Simulation summary

We ran GGA-PBEsol on SnSi2Ge3N8 (Pm) and found that its V/N is 12.4 Å^3/atom.
When ZnIn$_2$GeN$_4$ (#121) is calculated with SevenNet-l3i5 (machine-learned potential), the formation energy is -0.05 eV/atom.
We ran GGA-PBEsol on Na$_3$Ag$_3$Sb$_2$ (#166) (-1% uniaxial strain along [0001]) and found that its V/N is 24.8 Å^3/atom.
We ran rVV10 on Ti$_3$S$_2$Se$_4$ (#164) and found that its V/N is 21.4 Å^3/atom.
We ran DFT-LDA on TaRe$_2$S$_5$Se (#156) (remark: doubtful) and found that its V/N is 17.3 Å^3/atom.
We ran GFN1-xTB (tight binding) on B$_4$P$_2$AsSb (#25) and found that its electron effective mass is 0.49 m₀.
When NiB4 (R-3m) (+2% biaxial strain in the (0001) plane, other dimensions held) is calculated with MACE-MPA-0 (machine-learned potential), the lowest Γ-point phonon frequency excluding acoustic modes (imaginary reported as negative) is 189.3 cm^-1.
When MgLaY (I4mm) (+3.38% shear strain between [110] and [001]) is calculated with HSE, the N(E) within ~0.4 eV of E$_F$ is 0.988 states/eV per atom, the elastic strain energy is 3.779 meV atom⁻¹ and the tangential stress is 1.151 GPa.
When AgLi$_2$LaP$_2$ (#164) is calculated with SCAN, the theoretical direct gap E$_g$,dir is 0.719 eV.
We ran r²SCAN on Cu$_2$ZnAl$_2$Se$_5$ (#8) and found that its V/N is 21.9 Å^3/atom.
When CdAlAsO (#29) is calculated with GGA-PBEsol, the reciprocal of the direction-averaged inverse hole effective mass is 0.551 m₀, the isotropic shear modulus μ (Hill approximation) is 24.68 GPa, the Hill-averaged Young's modulus is 66.86 GPa, the Γ-point frequency of the computational cell's topmost phonon branch is 662.1 cm^-1, the VRH Poisson's ratio is 0.355 and the speed of sound (longitudinal, polycrystalline) is 4.626 km s⁻¹.
We ran v2-sregTM on Cu$_2$HgPbS$_4$ (#121) (at 4 GPa) and found that its theoretical bandgap is 0.00 eV.
When KLaGe$_2$O$_6$ (#44) is calculated with GGA-PBEsol (remark: without LO-TO splitting), the highest optical phonon frequency at Γ is 770 cm^-1.
When ordered Sn$_{0.4}$Ge$_{0.6}$S$_{0.4}$Te$_{0.6}$ (#8) (+0.5% uniaxial strain along [100]) is calculated with HSE, the lowest Γ-point phonon frequency excluding acoustic modes (imaginary reported as negative) is 35.87 cm^-1.
We ran r²SCAN on Ba$_2$AlInO$_5$ (#42) and found that its Al–neighbour distance averaged over the 5 closest atoms is 1.938 angstrom.
When CaThIBr$_5$ (#1) is calculated with HSE06+D3(BJ) (remark: doubtful), the reciprocal of the direction-averaged inverse hole effective mass is 2.794 m₀.
When TaPt$_5$ (#12) is calculated with EAM (force field), the lowest Γ-point phonon frequency excluding acoustic modes (imaginary reported as negative) is 69.09 cm^-1.
We ran rSCAN on CaAu$_4$Sb$_2$ (#166) (remark: doubtful: it includes the strain energy of another functional's geometry) and found that its formation energy is -0.31 eV/atom.
We ran HISS+SOC on IrSb$_2$ (#225) and found that its N(E) within ~0.2 eV of E$_F$ is 0.380 states/eV per atom and its mean Fermi velocity ⟨v$_F$⟩ is 7.907 10⁵ m/s.
We ran GGA-PBEsol on Pd$_5$Ge$_7$ (#107) and found that its formation energy is -0.32 eV/atom.
When beta-As2Te3 (R-3m) (+1.6% biaxial strain in the (0001) plane) is calculated with HSE06+D3(BJ), the V/N is 26.4 Å^3/atom. When unstrained As2Te3 (C2/m) is measured, the volume is 28.45 Å³/atom (diffraction).
When Hf2Se4IBr3 (P1) is calculated with r2SCAN+D3(BJ)-ATM, the formation energy is -1.29 eV/atom.
When Lu$_6$N$_3$S$_2$O (#12) is calculated with DFT-LDA (remark: doubtful: it includes the strain energy of another functional's geometry), the formation energy is -2.28 eV/atom.
When Sr2Au (Pnnm) (-1.2% biaxial strain in the (010) plane) is calculated with OFR2, the V/N is 39.7 Å^3/atom.
When AgHg$_2$GaSe$_4$ (#121) is calculated with DFT-LDA, the V/N is 25.6 Å^3/atom.
We ran r2SCAN+D3(BJ) on BiSeCl (bismuth selenochloride) (#186) and found that its a is 4.100 angstrom, its unit cell dimension c is 12.28 angstrom, its D$_{calc}$ is 6.009 g cm⁻³, its average nearest-neighbor distance ⟨d$_{NN}$⟩ is 2.866 angstrom and its Bi–neighbour distance averaged over the 6 closest atoms is 2.883 angstrom.
We ran r²SCAN on La3FeSn (P4mm) and found that its formation energy is -0.35 eV/atom.
We ran SOGGA11 on Sc$_2$GeO$_4$ (#166) and found that its N(E) within ~0.2 eV of E$_F$ is 0.308 states/eV per atom.
When MgScInS$_4$ (#74) is calculated with PET-OMAD-S (machine-learned potential) (remark: without LO-TO splitting), the highest optical phonon frequency at Γ is 373 cm^-1.
We ran Tersoff (force field) on 15R-silicon carbide (#160) (+1.6% uniaxial strain along [11-20], other dimensions held) and found that its lowest Γ-point phonon frequency excluding acoustic modes (imaginary reported as negative) is 175.4 cm^-1.
We ran rMS-RPBEl on Mg2LiNi (P4/mmm) and found that its formation energy is -0.01 eV/atom.
We ran HSE on Cs2Ga2BrCl5 (P1) (-1% biaxial strain in the (001) plane) and found that its theoretical direct gap E$_g$,dir is 4.802 eV.